Computed values

crystal	symmetry	system	method	net magnetic moment [μB per atom]	experiment
F4Li2Mn	Cmmm	-	PBE+U	0.71	-
O24Ti11V	Pmm2	-	DFT-PBE	0.03	-
CuMgO2	P3m1	-	DFT-PBE	0.17	-
MnFeNi2	Pmmm	+1% biaxial strain in the (001) plane	DFT-PBEsol	0.00	-
Co5Rh	Pmm2	cell parameters taken from Ru5Rh	DFT (LDA)	1.57	-
Nb2TiCrN4	P2/m	on the lattice of Hf2TiCrN4	DFT-PBE	0.00	-
ReS2Se2Sn	Cm	-	rVV10	0.16	-
NiO3Tl	Pnma	-	DFT-r2SCAN	0.20	-
BaMn2P2	I4/mmm	-	DFT-PBEsol	0.54	-
Cl4CsMnRb	I4mm	ferromagnetically ordered	DFT-PBEsol	0.71	-
Fe3Mn	P4/mmm	-	DFT-PBEsol	1.80	-
Ni3Pd	Cmmm	-	WC	0.56	Ni0.75Pd0.25 (alloy, Fm-3m): saturation moment per atom = 0.59 μB
Fe2MgScY4	R-3m	-	MS2	0.45	-
beta-AsLiO5V	-	-	DFT-PBE	0.12	-
AuNi	P4/mmm	-	MS2	0.40	-
Cr3O7P	R3m	-	DFT-PBE	0.82	-